First-principles data

Within PET-OMat-S (machine-learned potential), CaAl2Si2-type BaMg$_2$As$_2$ is found to have an isotropic average of the lattice thermal conductivity tensor at 300 K of 4.340 W m-1 K-1, a lattice contribution to the thermal conductivity normal to the c axis at 300 K of 4.645 W m-1 K-1, a lattice thermal conductivity in the c direction at 300 K of 3.729 W m-1 K-1 and an isotopically pure lattice thermal conductivity κ$_{pure}$ at 300 K, averaged over x, y and z of 4.382 W m-1 K-1.

zinc blende BeSe (space group #216) ((001) in-plane biaxial strain of -0.75%) was studied in PET-MAD-S 1.6 (machine-learned potential), where its average volume per atom equals 17.1 A^3/atom.

Within PBEsol, GaAs (-1.2% uniaxial deformation along [110]) (remark: without LO-TO splitting) is found to have an ω$_{max}$(Γ) of 271 cm^-1. In the lab, unstrained GaAs (F-43m) shows a highest zone-centre phonon of 267.5 cm⁻¹ (zone-centre TO phonon).

Within PW91, Hf2CP (space group P-3m1) is found to have a near-Fermi-level density of states (DOS, window half-width ≈ 0.2 eV) of 0.517 states/eV per atom and an average Fermi velocity of 3.388 10⁵ m/s.

Within PBEsol, rock salt PbSe (space group #225) is found to have a modulus of rigidity (Hill average) of 30.42 GPa, an aggregate Young's modulus Y (VRH) of 76.81 GPa, a C11 of 138.8 GPa, a C12 of 11.49 GPa and a C44 of 17.62 GPa. In experiments on PbSe (Fm-3m), the shear modulus is 25.3 GPa (300 K, ultrasonic pulse-echo), the Young's modulus is 64.8 GPa, the C11 is 117.8 GPa (cubic, single crystal, 298 K), the C12 is 19.8 GPa (rock salt, 195.8 K) and the C44 is 15.9 GPa (rock salt, 298 K).

antifluorite Li$_2$Se was studied in PW91, where its hole effective mass m$_h$* harmonically averaged over directions equals 0.603 m_e.

Within PET-OMAD-S (machine-learned potential), zinc blende AlP (space group #216) (-2% uniaxial deformation along [001]) is found to have an isotropic average of the lattice thermal conductivity tensor at 300 K of 85.79 W m-1 K-1, a lattice contribution to the thermal conductivity normal to the c axis at 300 K of 87.27 W m-1 K-1, a lattice thermal conductivity in the c direction at 300 K of 82.82 W m-1 K-1 and an isotopically pure lattice thermal conductivity κ$_{pure}$ at 300 K, averaged over x, y and z of 85.79 W m-1 K-1. Measurements on unstrained AlP (cubic, F-43m) find a thermal conductivity of 92 W/(m K).

B3 BeTe ((001) in-plane biaxial strain of +0.8%) was studied in PBEsol, where its crystal density equals 5.098 g/cm^3, its average nearest-neighbor distance equals 2.436 Å, its min. Te–1NN distance equals 2.436 Å, its longest Te bond length in the first coordination shell equals 2.436 Å and its ε$_⊥$ (normal to the (001) plane) equals -0.647 %. As measured, unstrained BeTe (F-43m) has a density of 5.09 g/cm³.

Hf$_2$Si (space group #140) was studied in PET-OMAD-S (machine-learned potential), where its bulk modulus B equals 125 GPa.

SnAs (space group #107) (keeping the SnP lattice) was studied in LDA, where its calculated E$_g$ equals 0.00 eV.

rock salt CaSe was studied in PBEsol, where its average volume per atom equals 25.2 A^3/atom.

TiNbC$_2$ (space group #129) (2:2 superlattice) was studied in vdW-DF-C09, where its near-Fermi-level density of states (DOS, window half-width ≈ 0.4 eV) equals 0.299 states/eV per atom.